| Crystal | Space group | System | measured | Functional | Remark | Result |
|---|---|---|---|---|---|---|
| tetragonal silver vanadium oxide (Ag4VO4) | I-4 | - | - | DFT-PBEsol | - | volume per atom 14 Å3/atom |
| orthorhombic Al3PAs2 | Imm2 | at 6 GPa | - | DFT-PBE | - | softest optical mode frequency at q = 0 (negative if unstable) 86.62 1/cm |
| triclinic silver titanium vanadium fluoride (Ag6TiV2F18) | P1 | - | - | PBE+U | - | net magnetic moment μ 0.1 μB per atom |
| trigonal Mo2SeTe3 | P-3m1 | ordered P-3m1 structure with 20% unlike-atom pairs | - | rev-vdW-DF2 | - | cell parameter a 3.486 Å; unit-cell parameter c 27.70 Å; ρ_calc 7.445 g/cm3; avg. NN distance rNN 2.677 Å |
| BiSb3Se6 | - | nanosheet | - | DFT-PBE | - | ΔEf -0.3 eV/atom |
| tetragonal calcium scandium tantalum oxide (Ca2ScTaO6) | P4/mmm | - | - | HSEsol | - | calculated band-gap energy 3.2 eV |
| WMo3Te8 | Pmm2 | +1% uniaxial strain along [100] | - | DFT-PBE | - | calculated smallest valence-to-conduction band gap at the same k-point 0.827 eV |
| Au2S3 | Fdd2 | - | - | vdW-DF-C09 | - | ΔEf 0.0 eV/atom |
| monoclinic PbCd5S2Se4 | Cm | +1.5% [010] uniaxial strain, lateral dimensions fixed | - | DFT-r2SCAN | - | energy relative to the unstrained structure 1.139 meV/atom; σ_uniaxial (tensile > 0) 1.047 GPa |
| hexagonal barium strontium zirconium sulfide (BaSrZr2S6) | P-6m2 | at 8 GPa | - | DFT-PBE | - | relative volume variation -12.95 % |
| CsCl-type ScAl | - | - | - | PET-OMAD-S (machine-learned potential) | without LO-TO splitting | highest optical phonon frequency at Γ 293 1/cm |
| GeBiSbTe4 | - | nanosheet | - | DFT (LDA) | doubtful | electron affinity χ 4.3 eV |
| BiSbSeTe2 | - | sheet | - | DFT-PBEsol | doubtful | electron affinity χ 4.5 eV |
| rhombohedral vanadium molybdenum nitride (V4MoN5) | R-3m | - | - | GFN1-xTB (tight binding) | doubtful: it relaxed to a cell whose proportions differ from the given one's by over 8% | bulk elastic modulus 181 GPa |
| hexagonal platinum silicide (Pt2Si3) | P6_3/mmc | +1.6% (0001) biaxial strain | - | DFT-PBE | without LO-TO splitting | highest optical phonon frequency at Γ 322 1/cm |
| Hf2SSe3 | - | nanosheet, ε_biax = +1.5% in plane | - | CHGNet 0.3.0 (machine-learned potential) | - | softest optical mode frequency at q = 0 (negative if unstable) 21.83 1/cm |
| tetragonal InBSb2 | P-4m2 | -1.5% strain applied along the [001] axis | - | DFT-PBE | doubtful | mean density of states in a window of roughly ±0.2 eV centred on EF 0.086 states/eV per atom |
| TiSeTe | - | nanosheet, with the lattice vectors of MoSeTe | - | DFT-PBE | - | mean density of states in a window of roughly ±0.2 eV centred on EF 0.608 states/eV per atom |
| zinc-blende GaSb | - | - | shear modulus = 35.4 GPa (zincblende, isotropic polycrystal average), Young's modulus = 85 GPa (polycrystal, 298 K), C11 = 88.3 GPa (300 K), C12 = 40.3 GPa (cubic), C44 = 43.4 GPa, Poisson's ratio = 0.31 (zincblende) | MS2 | doubtful: the result may have an error that comes from the set-up or the analysis | Voigt–Reuss–Hill shear modulus 10.40 GPa; E_VRH 28.79 GPa; c11 52.14 GPa; c12 36.11 GPa; c44 12.37 GPa; Poisson's ratio from the Hill-averaged bulk and shear moduli 0.384 |
| orthorhombic thorium cerium oxide (Th2CeO6) | Immm | +0.8% strain applied along the [001] axis | - | r²SCAN+D4 | doubtful | harmonic mean of the directional hole effective masses 1.291 m_e |
| tetragonal indium vanadium oxide (InVO4) | I4_1/a | with the lattice vectors of YVO4 | - | DFT-PBEsol | - | calculated smallest valence-to-conduction band gap at the same k-point 1.644 eV |
| rhombohedral MnNiC2O6 | R-3 | with the lattice vectors of CoNiC2O6 | - | vdW-DF-cx | - | net magnetic moment μ 0.3 μB per atom |
| Zr4SSe7 | - | nanosheet, ε_biax = +1.5% in plane | - | HSE06@PBE | - | calculated smallest valence-to-conduction band gap at the same k-point 1.659 eV |
| Sc4In3YN8 | Pm | +0.8% biaxial strain in the (001) plane | - | DFT-r2SCAN | - | energy relative to the unstrained structure 1.928 meV/atom; mean in-plane stress (negative in compression) 3.441 GPa |